At the DFT (PBEsol) level, MgBeZn2O4 (magnesium beryllium zinc oxide) in P3m1 shows a volume of 10.6 Å³/atom.
At the DFT (r2SCAN) level, Fe2P2O7 (ferrous pyrophosphate) in C2/m shows a volume of 11.0 Å³/atom. Experiment gives Fe2P2O7 (P21/c) a volume of 11.11 Å³/atom (298 K, diffraction).
According to DFT (PBEsol), intermetallic HfTiMoCo in P4mm has a volume of 15.2 Å³/atom.
At the HSE06+D3 level, CaOBr in C2/m shows a volume of 22.0 Å³/atom.
According to DFT (PBEsol), Cs2AgBr (cesium silver bromide) in R3m has a volume of 48.7 Å³/atom.
At the MACE-MPA-0 (machine-learned potential) level, Na2TaBiO6 (sodium tantalum bismuth oxide) in R3 ((10-10) plane strained biaxially by +1.6%) (remark: doubtful) shows a volume of 13.3 Å³/atom.
At the rVV10 level, ZrVSe2Te2 in P2/m shows a volume of 26.3 Å³/atom.
At the PET-OMAD-S (machine-learned potential) level, B3 magnesium selenide shows a volume of 26.2 Å³/atom.
According to rVV10, BiTeI (bismuth telluroiodide) in C2/m has a volume of 38.2 Å³/atom.
According to PET-MAD-S 1.6 (machine-learned potential), CsNaCdS2 (cesium sodium cadmium sulfide) in P3m1 has a volume of 28.4 Å³/atom.
At the optB88-vdW level, HfS2 (hafnium disulfide) in P63mc shows a volume of 22.6 Å³/atom.
At the hybrid DFT (HSE06) level, intermetallic CaLaCu in Cmcm shows a volume of 31.6 Å³/atom.